First-principles data

Crystal, Symmetry, System, Functional, Remark, Result, experiment
Ga2ScN3, Cm, -, PET-MAD-S 1.6 (machine-learned potential), -, lowest ω_opt(Γ) (< 0 if imaginary) 120.2 cm⁻¹, -
ordered Nb0.25Ta0.75Si, Pmmm, -, DFT-r2SCAN, -, a-axis length 3.556 Å; unit-cell parameter b 3.723 Å; cell parameter along the c axis 9.482 Å; D_calc 9.896 g/cm^3; average nearest-neighbor distance ⟨d_NN⟩ 2.586 Å, -
Ti2IrNiSi2, P21/m, "+1.5% uniaxial strain along [001], other dimensions held", PET-OMat-S (machine-learned potential), -, strain energy 2.943 meV per atom; axial stress under uniaxial loading (tensile positive) 4.480 GPa, -
V2Lu2BaO7, Imm2, -, PBE+U, -, volume 12.8 Å³ per atom, -
Co2PtNiGe8, C2/m, +0.8% biaxial strain in the (001) plane, PET-OMat-S (machine-learned potential), -, strain energy 0.645 meV per atom; direction-averaged in-plane stress σ_ip (positive for tension) 0.872 GPa, -
Ge2Au2Te5, P-3m1, -, r2SCAN+rVV10, -, volume 25.2 Å³ per atom, -
IrRhAl, Pmmm, -, WC, -, average Fermi velocity 4.026 10⁵ m/s, -
NbTa3TiC5, R3m, ε_biax = +0.75% in the (10-10) plane, DFT-PBEsol, -, D(E) averaged from about 0.2 eV below to about 0.2 eV above E_F 0.308 states/eV per atom, -
Ti3Se2O4, C2, +3% biaxial strain in the (001) plane, PET-OMat-S (machine-learned potential), -, strain energy 5.291 meV per atom; direction-averaged in-plane stress σ_ip (positive for tension) 1.083 GPa, -
Al2PAs, R3m, "+4.5% biaxial strain in the (0001) plane, other dimensions held", GW (G0W0 from PBE), -, calculated band gap 2.05 eV, -
CaCu5-type Cu5Sr, P6/mmm, -, WC, doubtful: it includes the strain energy of another functional's geometry, E_form -0.06 eV/atom, -
NiCo2Ge6, P-3m1, -, SevenNet-0 (machine-learned potential), -, E_form -0.20 eV/atom, -
ordered CsTlBr1.5Cl1.5, Fmm2, under uniaxial strain of -1.6% in the [010] direction, DFT-r2SCAN, -, a-axis length 11.22 Å; unit-cell parameter b 11.48 Å; cell parameter along the c axis 11.48 Å; D_calc 4.583 g/cm^3; average nearest-neighbor distance ⟨d_NN⟩ 2.961 Å; shortest bond length from Cl to its first coordination sphere 2.631 Å, -
LaLuO3, P3m1, -, PBE0@PBE, -, calculated minimum direct band gap 6.801 eV, "LaLuO3 (perovskite, Pnma): optical gap = 5.6 eV"
HgZnSe2, P3m1, +4.5% shear strain between [11-20] and [1-100], DFT-PBEsol, without LO-TO splitting, highest Γ-point phonon frequency 208 cm⁻¹, -
Pb3Sn3STe5, Pmmm, -, DFT-PBE, -, volume 32.9 Å³ per atom, -
BNbO4, I41/amd, -, DFT-r2SCAN, -, lowest ω_opt(Γ) (< 0 if imaginary) 150.4 cm⁻¹; average high-frequency dielectric constant 5.465; n_∞ (orientational average) 2.338; optical anisotropy Δn (n_e − n_o) -0.013, -
YNbO4, P21, -, DFT-PBE, doubtful: it includes the strain energy of another functional's geometry, E_form -3.01 eV/atom, -
L12 FeNi3, Pm-3m, -, SevenNet-l3i5 (machine-learned potential), -, aggregate compressional wave velocity V_P 5.977 km/s; shear sound speed (polycrystalline) 3.138 km/s; θ_D^el 468.8 K, "FeNi3 (phase not stated): Debye temperature = 400 K (calorimetric, approximate value, specific heat)"
ordered In0.25Sc0.5Al0.25N, P-4m2, under uniaxial strain of -0.75% in the [100] direction, MACE-MPA-0 (machine-learned potential), -, volume 13.8 Å³ per atom, -
NaCl-type mercury(II) telluride, -, -, DFT (LDA), -, D(E) averaged from about 0.2 eV below to about 0.2 eV above E_F 0.508 states/eV per atom; average Fermi velocity 8.532 10⁵ m/s; polycrystalline shear modulus in the Voigt-Reuss-Hill approximation 24.13 GPa; VRH-averaged elastic modulus E 66.12 GPa; shear sound speed (polycrystalline) 1.506 km/s; θ_D^el 171.5 K, "HgTe (F-43m): shear modulus = 14.6 GPa (290 K, Hill average from single-crystal stiffnesses), Young's modulus = 39.4 GPa (290 K, Hill average from single-crystal stiffnesses); HgTe (zinc blende, F-43m): Debye temperature = 142 K (from elastic constants)"
CuBaB2O5, C2, ε_biax = +3% in the (001) plane, PET-OMat-S (machine-learned potential), -, volume 14.0 Å³ per atom, unstrained CuBaB2O5 (C2): volume = 13.04 Å³/atom (diffraction)
VCa2N3, C2/c, ε_biax = +1.5% in the (001) plane, PET-OMAD-S (machine-learned potential), -, volume 14.0 Å³ per atom, "unstrained VCa2N3 (C2/c): volume = 14.09 Å³/atom (293 K, diffraction)"
MoW2Si6, C222, +3% [001]/[010] shear strain, DFT-PBEsol, -, strain energy 5.518 meV per atom; shearing stress 4.429 GPa, -